First-principles data

According to hybrid DFT (HSE06), BeCdSn2P4 [I-4] has a calculated band gap of 1.59 eV.
At the DD-r2SCANH with spin-orbit coupling level, Ca4ZnO5 [R-3m] shows a calculated band gap of 6.26 eV.
At the DFT (r2SCAN) level, Cu3IrMg2 [No. 166] shows a calculated band gap of 0.00 eV.
At the hybrid DFT (HSE06) level, HfCs2As2O8 [No. 62] shows a calculated band gap of 5.33 eV.
At the HSEsol level, SnAu2HgTe2Se2 [No. 5] shows a calculated band gap of 0.17 eV.
According to hybrid DFT (HSE06), Cs2HfF6 (caesium hexafluorohafnate) [No. 164] has a calculated band gap of 9.58 eV.
According to DFT (r2SCAN), ZnIr2Zr3 [No. 51] has a calculated band gap of 0.00 eV.
According to hybrid DFT (HSE06), TlAs3O8 [No. 147] has a calculated band gap of 3.94 eV.
According to hybrid DFT (HSE06), BaGeN [No. 129] has a calculated band gap of 0.00 eV.
At the hybrid DFT (HSE06) level, AlGaO2 [No. 46] shows a calculated band gap of 2.09 eV.
At the r2SCANh level, MnSr16Ge15O48 [No. 225] shows a calculated band gap of 2.35 eV.
At the hybrid DFT (HSE06) level, MgHg3S4 [P-43m] shows a calculated band gap of 1.33 eV.
According to hybrid DFT (HSE06), fergusonite terbium orthoniobate (remark: 4f levels left out) has a calculated band gap of 5.24 eV.
At the hybrid DFT (HSE06) level, alpha-germanium(II) selenide shows a calculated band gap of 0.92 eV. Experiment gives it a band gap of 1.13 eV (single crystal, room-temperature absorption).
At the hybrid DFT (HSE06) level, CuYBaSe3 [No. 63] shows a calculated band gap of 1.81 eV.
At the hybrid DFT (HSE06) level, GeSiSe3 [No. 12] shows a calculated band gap of 1.56 eV.
According to hybrid DFT (HSE06), Cd4ZnTe5 [I-4m2] has a calculated band gap of 1.65 eV. In experiments on Cd4ZnTe5 (alloy, F-43m), the band gap is 1.57 eV (300 K, optical transmission cut-on).
At the r2SCAN+rVV10 level, Zn2Cu2Ca3P4 [No. 164] shows a calculated band gap of 0.17 eV.
According to DFT (r2SCAN), GaAgCa2 [No. 38] has a calculated band gap of 0.00 eV.
At the hybrid DFT (HSE06) level, Ag3SmTe3 [No. 148] (remark: 4f levels left out) shows a calculated band gap of 1.71 eV.
At the hybrid DFT (HSE06) level, Ta8Y7LaSr16O48 [No. 87] shows a calculated band gap of 5.33 eV.
At the r2SCANh level, GaIn6Bi17O36 [No. 1] (NM calculation) shows a calculated band gap of 3.11 eV.
At the hybrid DFT (HSE06) level, RbTmW2O8 (rubidium thulium double tungstate) [No. 2] (remark: 4f levels left out) shows a calculated band gap of 5.10 eV.
According to hybrid DFT (HSE06), PbB4O7 (lead tetraborate) [No. 31] has a calculated band gap of 5.63 eV.
According to hybrid DFT (HSE06), Na2Cr2O7 [P-1] has a calculated band gap of 4.08 eV.
According to HSEsol, Zn8Cd3CaTe12 [No. 1] has a calculated band gap of 2.01 eV.
At the r2SCAN+rVV10 level, Sn11MnPb4Te16 [No. 8] shows a calculated band gap of 0.19 eV.
According to hybrid DFT (HSE06), HgK6Cl8 [No. 225] has a calculated band gap of 4.15 eV.
At the HSEsol level, MgHg2Cd2Te5 [I-4m2] shows a calculated band gap of 1.01 eV.
According to B3LYP, BiAl27P26 [No. 216] has a calculated band gap of 2.62 eV.
According to DFT (r2SCAN), Ca2MnO4 (dicalcium manganate) [No. 139] has a calculated band gap of 1.38 eV.
At the DFT (r2SCAN) level, Hf2GeP [P63/mmc] shows a calculated band gap of 0.00 eV.